1. TiMoCo₂Al₄ [Pmm2, #25]: DFT-PBE density of states within about 0.2 eV of the Fermi level 0.863 states/eV per atom, spin polarisation near the Fermi level -15.52 %, largest spin moment on one atom 1.126 μB
2. InNb₂AsS₄ [P3̄m1, #164]: WC (remark: doubtful) density of states within about 0.2 eV of the Fermi level 0.378 states/eV per atom
3. MgFeO₃ [R3̄, #148], +2% uniaxial strain along [0001], other dimensions held: DFT-PBEsol density of states within about 0.2 eV of the Fermi level 0.571 states/eV per atom, spin polarisation near the Fermi level -100 %, largest spin moment on one atom 1.593 μB, energy relative to the unstrained cell 3.088 meV/atom, uniaxial stress, positive in tension 5.116 GPa
4. NiCu2Zn [P4/mmm]: DFT-PBE density of states within about 0.2 eV of the Fermi level 0.279 states/eV per atom, mean Fermi velocity 6.339 10⁵ m/s
5. T′-Nd₂CuO₄: PBEsol+U+D4 density of states within about 0.2 eV of the Fermi level 1.166 states/eV per atom, spin polarisation near the Fermi level 93.07 %, largest spin moment on one atom 2.855 μB [lab value: ordered moment 1.3 μB (for Nd, 0.4 K, neutron diffraction)]
6. V₃NbC₄ [P4/mmm, #123], on the lattice of Ta3NbC4: rev-vdW-DF2 density of states within about 0.2 eV of the Fermi level 0.656 states/eV per atom
7. Ni: DFT-r2SCAN density of states within about 0.2 eV of the Fermi level 1.251 states/eV per atom, mean Fermi velocity 3.498 10⁵ m/s, spin polarisation near the Fermi level -77.43 %, largest spin moment on one atom 0.746 μB [lab value: ordered moment 0.6 μB (for Ni, reduced to saturation at 0 K)]
8. TlBiO₃ [Pm3̄m, #221]: DFT (LDA) density of states within about 0.2 eV of the Fermi level 0.394 states/eV per atom, shear modulus (Hill average) 60.11 GPa, Young's modulus (Hill average) 152.9 GPa, elastic constant C11 219.0 GPa, elastic constant C12 58.16 GPa, elastic constant C44 49.39 GPa
9. Nb3Sb [Pm-3n], +2% uniaxial strain along [110]: DFT-PBEsol (remark: doubtful) density of states within about 0.2 eV of the Fermi level 0.494 states/eV per atom
10. Ag₄VO₄ [I4̄, #82], +1% biaxial strain in the (100) plane: optB88-vdW (remark: doubtful) density of states within about 0.2 eV of the Fermi level 0.200 states/eV per atom
11. ReSTe [R3m, #160]: optB88-vdW density of states within about 0.2 eV of the Fermi level 0.925 states/eV per atom, mean Fermi velocity 2.497 10⁵ m/s, shear modulus (Hill average) 19.91 GPa, Young's modulus (Hill average) 52.18 GPa, elastic constant C11 83.56 GPa, elastic constant C12 26.18 GPa
12. CsCl-type MgAu: PW91 density of states within about 0.2 eV of the Fermi level 0.280 states/eV per atom, mean Fermi velocity 13.71 10⁵ m/s, shear modulus (Hill average) 41.41 GPa, Young's modulus (Hill average) 109.0 GPa, elastic constant C11 127.8 GPa, Drude plasma energy (mean over directions) 8.860 eV
13. PtSeTe [P3m1, #156]: PBE+D3(BJ) density of states within about 0.2 eV of the Fermi level 0.336 states/eV per atom, mean Fermi velocity 5.388 10⁵ m/s, shear modulus (Hill average) 41.34 GPa, Young's modulus (Hill average) 104.8 GPa, elastic constant C11 174.5 GPa, elastic constant C12 59.84 GPa
14. SnSTe, sheet, on the lattice of MoSTe: DFT-PBE density of states within about 0.2 eV of the Fermi level 0.930 states/eV per atom
15. InScMn₂O₆ [P3̄m1, #164], -3.6% biaxial strain in the (0001) plane, other dimensions held: DFT-PBEsol density of states within about 0.2 eV of the Fermi level 0.147 states/eV per atom, spin polarisation near the Fermi level -34.51 %, largest spin moment on one atom 3.192 μB, energy relative to the unstrained cell 43.73 meV/atom, mean in-plane stress, positive in tension -18.07 GPa
16. HfZr₂TiN₄ [P2/m, #10]: DFT-r2SCAN density of states within about 0.2 eV of the Fermi level 0.379 states/eV per atom